{"compound": "tetragonal CsPbBr2Cl", "space_group": "P4/mmm", "system": "(110) in-plane biaxial strain of -2%", "method": "DFT (LDA)", "atomic volume [A^3/atom]": 36.3}
{"compound": "cubic yttria", "space_group": "Ia-3", "system": "(001) in-plane biaxial strain of +1.2%", "method": "DFT (r2SCAN)", "atomic volume [A^3/atom]": 15.1, "expt.": "unstrained Y2O3 (Ia-3): volume 14.87 Å³/atom (diffraction)"}
{"compound": "orthorhombic GdScAlN3", "space_group": "Imm2", "method": "DFT (LDA)", "atomic volume [A^3/atom]": 11.4}
{"compound": "WMo2VS8", "space_group": "Pmm2", "system": "+3% biaxial strain in the (001) plane", "method": "PBE+D3(BJ)", "atomic volume [A^3/atom]": 17.9}